First-principles data

tetragonal Na<sub>2</sub>MnGe<sub>2</sub>Se<sub>6</sub> [I4/mcm, No. 140] by r2SCANh => mean atomic volume 28 Å³/atom; vs experiment: volume = 26.19 Å³/atom (153 K, diffraction)
cubic Heusler Ni<sub>2</sub>MnGa by DFT-LDA => mean atomic volume 11 Å³/atom